{"compound": "YBC3", "space_group": "#26", "method": "PBE", "ΔE_f [eV/atom]": -0.03}
{"compound": "rubidium chromium hydride RbCrH4", "space_group": "#189", "method": "r²SCAN", "ΔE_f [eV/atom]": -0.17}
{"compound": "YFe4Cu2", "space_group": "P42/mnm", "method": "r²SCAN", "density [g/cm3]": 7.09, "decomposition energy ΔE_d (compound minus competing phases) [meV per atom]": 180, "cohesive energy [eV/atom]": 4.29, "Fermi-level density of states [per eV per atom]": 0.62}
{"compound": "intermetallic HfCuSn", "space_group": "#194", "method": "r²SCAN", "bulk modulus [GPa]": 128}
{"compound": "Li2NH", "space_group": "#62", "method": "PBE", "average volume per atom [A^3/atom]": 8.5}
{"compound": "europium osmium boride EuOs4B4", "space_group": "#86", "method": "PBE", "rigidity modulus [GPa]": 103, "tensile modulus [GPa]": 271}
{"compound": "Ir2SbAsTe2", "space_group": "P21", "method": "r2SCAN+rVV10", "magnetization M [Bohr magnetons per atom]": 0.00}
{"compound": "ordered In0.5Ga0.5Se", "space_group": "#160", "method": "r2SCAN+rVV10", "density [g/cm3]": 5.28, "decomposition energy ΔE_d (compound minus competing phases) [meV per atom]": 29, "cohesive energy [eV/atom]": 3.41}
{"compound": "mercury selenide HgSe", "space_group": "#194", "method": "PBE", "average volume per atom [A^3/atom]": 24.9, "observed": "HgSe (F-43m): volume = 27.98 Å³/atom (diffraction)"}
{"compound": "lithium barium scandium oxide LiBa2ScO4", "space_group": "#123", "method": "r²SCAN", "average volume per atom [A^3/atom]": 17.0}
{"compound": "rubidium chromium oxide Rb3Cr4O12", "space_group": "#146", "method": "the learned potential PET-OMATPES, at its own relaxed structure and not DFT's", "volume V after geometry optimisation with a machine-learned force field [A^3/atom]": 16.25, "E_f (MLIP energies, MLIP-relaxed geometries) [eV/atom]": -2.052, "ML-potential decomposition energy (negative if stable, all structures relaxed with the same potential) [meV per atom]": 64}
{"compound": "TaNbN", "space_group": "Pmn21", "method": "PBEsol", "average volume per atom [A^3/atom]": 13.1}
{"compound": "TmWIr6", "space_group": "P4/mmm", "method": "PBEsol with Hubbard-I f levels", "calculated band gap in the Hubbard-I approximation (zero or set by a 4f level) [eV]": 0.0}
{"compound": "cesium tantalum sulfide CsTaS3", "space_group": "#194", "method": "r2SCAN+rVV10", "rigidity modulus [GPa]": 14, "tensile modulus [GPa]": 36}
{"compound": "Ti6MoIr", "space_group": "Pmmn", "method": "r²SCAN", "density [g/cm3]": 7.39, "cohesive energy [eV/atom]": 5.46, "Fermi-level density of states [per eV per atom]": 1.16}
{"compound": "RbFeW2O8", "space_group": "P-3m1", "method": "r²SCAN", "ΔE_f [eV/atom]": -2.19}